First-principles data

Li2O4RhSc (No. 10)
functional: GGA-PBEsol
volume per atom: 9.5 A^3/atom

mercury(II) cyanamide (No. 14), +3% biaxial strain in the (010) plane
functional: r²SCAN+rVV10
distance from carbon to the furthest atom in its first coordination sphere: 1.287 Å
(010) out-of-plane strain: -2.304 %

beta-Cu2HgI4 (I-42m), +1.5% uniaxial strain along [001]
functional: r²SCAN
E(ε) − E(0): 0.355 meV/atom
applied uniaxial stress (σ > 0 for tension): 0.231 GPa

chalcopyrite CuGaSe2 (I-42d)
functional: r²SCAN+D4
volume per atom: 21.5 A^3/atom
experiment: volume 21.76 Å³/atom (293 K, diffraction)

ordered Ga0.5Al0.25In0.25As0.75Sb0.25 (No. 8), +1% biaxial strain in the (100) plane
functional: GW (G₀W₀@HSE06)
computed energy gap: 1.02 eV

Ca2PbS3 (No. 164)
functional: MS1
hole effective mass (harmonic mean over directions): 0.459 mₑ

S3SiTl (No. 162), +1% biaxial strain in the (0001) plane
functional: vdW-DF3-opt1
remark: without LO-TO splitting
highest-frequency Γ mode without LO–TO splitting: 509 cm⁻¹

BiInS2 (No. 13)
functional: MS-B86bl
volume per atom: 26.1 A^3/atom

GaIn5S3Se3 (No. 156)
functional: HSE06+D3(BJ)
formation energy per atom: -0.65 eV/atom

AgCdCuGeS3Se (No. 1)
functional: BEEF-vdW
formation energy per atom: -0.39 eV/atom

O3S3W2 (No. 12)
functional: GGA-PBEsol
formation energy per atom: -1.10 eV/atom

Br2ILi (No. 194), +1% uniaxial strain along [1-100]
functional: GGA-PBEsol
remark: without LO-TO splitting
highest-frequency Γ mode without LO–TO splitting: 255 cm⁻¹

Cd3Hg3Se2Te4 (No. 8), +1.2% uniaxial strain along [010]
functional: GGA-PBEsol
volume per atom: 32.4 A^3/atom

Ba2PtCu (Amm2)
functional: r²SCAN
formation energy per atom: -0.47 eV/atom

Ca4AsTe2Cl (I4/mmm)
functional: GGA-PBEsol
elastic Debye temperature θD: 268.8 K

Pt2SiGe3 (P3m1)
functional: GGA-PBEsol
electronic density of states near the Fermi level (within about 0.2 eV): 0.406 states/eV per atom